DFT results

HSE06@PBE run on Ga8TeSe7 (P3m1, No. 156), biaxially strained by -1.6% in the (0001) plane finished: calculated lowest direct bandgap = 1.242 eV
optB88-vdW run on TiV2 (Fd-3m, No. 227) finished: density of states within about 0.2 eV of the Fermi energy = 2.546 states/eV per atom
PET-OMat-S (machine-learned potential) run on Pb2FeNbO6 (Amm2) finished: average volume per atom = 13.7 Å^3/atom
PBEsol+D3(BJ) run on 1T-SnSe2 (P-3m1) finished: average volume per atom = 23.9 Å^3/atom; vs expt.: volume 25.64 Å³/atom (diffraction)
GW (G0W0 from PBE) run on ScGaN2 (R-3m, No. 166), biaxially strained by +1% in the (10-10) plane finished: calculated lowest direct bandgap = 3.617 eV
r2SCAN+D4 run on CaAl2Si2-type BaCd2As2 (P-3m1) finished: calculated energy gap = 0.79 eV; vs expt.: band gap 0.73 eV (powder, photoluminescence)
MACE-MPA-0 (machine-learned potential) run on GaAl5N3P3 (P3m1) finished: polycrystalline shear modulus in the Voigt-Reuss-Hill approximation = 52.08 GPa, VRH Young's modulus = 136.0 GPa, elastic tensor component C11 = 166.8 GPa, elastic tensor component C12 = 75.53 GPa, elastic tensor component C13 = 86.81 GPa, elastic tensor component C33 = 235.9 GPa
DFT (LDA) run on Al5P3As2 (I-4m2, No. 119) finished: formation energy from the elements = -0.58 eV/atom